First-principles data

ilmenite SnCdO3(11-20) (R-3, No. 148), 5.5 Å thick film / PBEsol / electron affinity χ: 5.32 eV
2H-GaS, 2D form, 2 layers thick / PBE+D3(BJ) / electron affinity χ: 3.84 eV
ZnMgTe2(11-20) (P3m1, No. 156), 6.6 Å thick film / HSE06@PBE / electron affinity χ: 3.08 eV
Sb2SeTe2 (R3m), sheet, 1 layer / HSE06@PBE (remark: doubtful) / electron affinity χ: 3.81 eV
AlInPAs(11-20) (P3m1, No. 156), 8.2 Å thick film / PBE+D3(BJ) / electron affinity χ: 3.79 eV
Zn4SSeTe2(11-20) (P3m1, No. 156), 4.1 Å thick film / PBEsol / electron affinity χ: 2.99 eV
ZnMgO2(11-20) (R3m, No. 160), 4.9 Å thick film / r2SCAN / electron affinity χ: 3.13 eV
MoO3-II, 2D form, 3 layers thick / r2SCAN / electron affinity χ: 6.59 eV [lab value: MoO3 (Pnma): electron affinity = 6.4 eV]
Bi2Sb2STe5 (Pm, No. 6), 2D form, 3 layers thick / PBE+D3(BJ) (remark: doubtful) / electron affinity χ: 4.89 eV
SnTiZr2N4Cl4 (Fmm2, No. 42), 2D form, 2 layers thick / PBE+D3(BJ) / electron affinity χ: 5.27 eV
PbSrCl4(11-20) (R-3m, No. 166), 10.0 Å thick film / PBE / electron affinity χ: 2.72 eV
WSeTe (P-3m1, No. 164), 2D form, 2 layers thick / PBE+rVV10L / electron affinity χ: 3.36 eV
Ge2NBr, 2D form / HSEsol / electron affinity χ: 4.19 eV
Hg2SSe (P3m1), (11-20) surface, 8.5 Å film / HSE06 / electron affinity χ: 4.40 eV
SiGe(100) (Ama2, No. 40), 5.9 Å layer with hydrogen surface passivation / PBE0@PBE / electron affinity χ: 2.65 eV
Al2PSb(11-20) (R3m, No. 160), 12.4 Å thick film / r2SCAN / electron affinity χ: 4.21 eV
γ-P3N5(100), 3.9 Å thick film / LAK / electron affinity χ: 4.96 eV
Al2GaP3(010) (Imm2, No. 44), 5.8 Å thick film / PBEsol / electron affinity χ: 5.08 eV
B1 RbF(001), 17.2 Å thick film / HSE06 / electron affinity χ: 0.55 eV
CuTe2Cl (P21/c), sheet, 3 layers / PBE+D3(BJ) / electron affinity χ: 4.46 eV
Ga2TeSe (P3m1, No. 156), 2D form, 2 layers thick / r2SCAN+D3(BJ) / electron affinity χ: 3.77 eV
CdHgS2 (P3m1), (11-20) surface, 4.2 Å film / HSE06@PBE / electron affinity χ: 3.84 eV
rock-salt RbCl (Fm-3m), (001) surface, 9.8 Å film / HSE06@PBE / electron affinity χ: 1.01 eV [lab value: RbCl (Fm-3m): electron affinity = 0.5 eV (film, photoelectric yield with synchrotron radiation)]
YAlN2 (R3m), (11-20) surface, 6.8 Å film / HSE06 / electron affinity χ: 1.87 eV